First-principles data

WSi2 (Pnma, no. 62) by PBEsol -> reflectance at 589 nm 45.93 %, refractive index at 589 nm 5.007, extinction coefficient at 589 nm 0.980, refractive index at 193 nm 2.462, extinction coefficient at 193 nm 3.819; vs measured: WSi2 (C11b, I4/mmm): refractive index = 1.159 (single crystal, at 193.7 nm, in the basal plane, reflectivity and ellipsometry)
TaMo (C2/m, no. 12) by HSEsol -> calculated band gap 0.0 eV
CO2 (Pnma, no. 62) by r²SCAN+rVV10 -> hole mass (harmonic mean over directions) 4.189 m_e
hexagonal ZnTe (P63mc, no. 186) by HSE06 -> calculated band gap 2.2 eV; vs measured: ZnTe (P63mc): band gap = 2.3 eV (nanostructure, micro-photoluminescence of single nanowires at room temperature)
LaSb2 (P4/nmm, no. 129) by PBEsol+SOC -> density of states within about 0.4 eV of the Fermi level 0.702 states/eV per atom
MgHg4S2Se3 (R3m, no. 160) by BLYP (remark: doubtful: it includes the strain energy of another functional's geometry) -> formation energy -0.5 eV per atom
ZnCdHg4S2Se4 (Cm, no. 8), biaxially strained by +1.5% in the (100) plane by HSE06 -> calculated smallest direct gap 0.598 eV
Hf3Zr3RhSb2 (P-62m, no. 189) by PET-MAD-S 1.6 (machine-learned potential) -> elastic constant C44 65.91 GPa, Poisson's ratio (Hill average) 0.294, longitudinal speed of sound in a polycrystal 4.326 km/s, transverse speed of sound in a polycrystal 2.337 km/s, elastic Debye temperature 279.5 K
K2MoF6 (P-3m1) by r2SCAN -> volume 15 Å³ per atom
Co2Nb3Ge4 (C2/m, no. 12), in the Co2Hf3Ge4 lattice by BEEF-vdW -> density of states within about 0.2 eV of the Fermi level 0.645 states/eV per atom, spin polarisation near the Fermi level -12.15 %, largest spin moment on one atom 0.527 μB
MoWN4 (P-6m2, no. 187), biaxially strained by +2% in the (11-20) plane by r2SCAN -> calculated smallest direct gap 1.170 eV
ScCo2Sn (P4/mmm, no. 123), P4/mmm chemical order, 33% hetero-pairs by r2SCAN (remark: doubtful) -> magnetic moment 0.4 μB per atom; vs measured: ScCo2Sn (Fm-3m): saturation moment per atom = 0.255 μB (at 4.2 or 5 K)
ZrNb2Ti3Ge2Si (Amm2, no. 38) by r2SCAN -> reflectance at 589 nm 60.97 %, refractive index at 589 nm 2.944, refractive index at 193 nm 1.948, extinction coefficient at 193 nm 2.225
MgAl2Se4 (Ima2, no. 46), C2 atomic arrangement by HSE06 -> formation energy -1.1 eV per atom
Mg2Ni (Fm-3m, no. 225) by revTPSS -> calculated band gap 0.0 eV
InGa3Al2N6 (C222), -2% biaxial strain in the (001) plane by GW (G₀W₀@PBEsol) -> calculated smallest direct gap 3.015 eV
YScTl2Te4 (P2/m, no. 10) by PET-OMAD-S (machine-learned potential) -> lowest optical phonon at the zone centre (negative if imaginary) 22.65 cm⁻¹
Ba2FeTaO6 (P4/mmm, no. 123), biaxially strained by -1.6% in the (001) plane by r²SCAN+rVV10 (remark: not the ground state) -> density of states within about 0.2 eV of the Fermi level 0.167 states/eV per atom, spin polarisation near the Fermi level -72.25 %, largest spin moment on one atom 3.918 μB
Nb5Mn (Cmmm, no. 65) by r2SCAN -> density of states within about 0.2 eV of the Fermi level 0.931 states/eV per atom
Rh3Ni3Ag2Al8 (P4/mmm, no. 123) by SCAN -> density of states within about 0.4 eV of the Fermi level 0.386 states/eV per atom
Mn2Ga2Si (P-3m1, no. 164), -3% biaxial strain parallel to (0001), zero out-of-plane strain by PBEsol -> energy relative to the unstrained cell 30.70 meV/atom, mean in-plane stress, positive in tension -12.69 GPa
NaBe2Zn2P3 (R3m, no. 160), R3m chemical order, 67% hetero-pairs by r2SCAN -> volume 17 Å³ per atom
In4SnTe4 (Pa-3, no. 205) by HSEsol -> calculated smallest direct gap 1.224 eV, hole mass (harmonic mean over directions) 0.257 m_e
Ag2Al (Pmmn, no. 59), biaxially strained by -0.5% in the (001) plane by r2SCAN -> lattice constant a 2.953 Å, lattice constant b 3.941 Å, lattice constant c 8.552 Å, density 8.099 g/cm³, mean distance to the nearest neighbour 2.758 Å, shortest distance from Al to its first shell of neighbours 2.743 Å; vs measured: unstrained Ag2Al (Mg type (hP2), P63/mmc): density = 8.12 g/cm³
RuCo3NiAg3 (P1, no. 1), P1 chemical order, 47% hetero-pairs by r2SCAN (remark: doubtful) -> volume 14 Å³ per atom
TiAl3Cu12 (Fmm2), +1% uniaxial strain along [100] by r2SCAN -> lattice constant a 8.517 Å, lattice constant b 10.20 Å, lattice constant c 9.028 Å, density 7.549 g/cm³, mean distance to the nearest neighbour 2.533 Å, shortest distance from Cu to its first shell of neighbours 2.502 Å
CuNiSnSe4 (Imma, no. 74) by PBEsol -> volume 21 Å³ per atom
Al6Te2Se3S (P3m1, no. 156), biaxially strained by +1% in the (0001) plane by r²SCAN+D3(BJ) -> hole mass (harmonic mean over directions) 0.495 m_e, energy relative to the unstrained cell 1.803 meV/atom, mean in-plane stress, positive in tension 1.106 GPa
Rb2LiAsF6 (Fm-3m, no. 225) by M06-SX -> calculated band gap 6.6 eV
Mo3Si4Ge2 (C2) by SCAN+rVV10 (remark: doubtful: it includes the strain energy of another functional's geometry) -> formation energy -0.3 eV per atom
Ag5BiO5 (C2/m, no. 12), biaxially strained by -0.8% in the (001) plane by BLYP -> density of states within about 0.4 eV of the Fermi level 0.349 states/eV per atom
Li2IrBr2Cl4 (P-1) by LDA -> density of states within about 0.2 eV of the Fermi level 0.742 states/eV per atom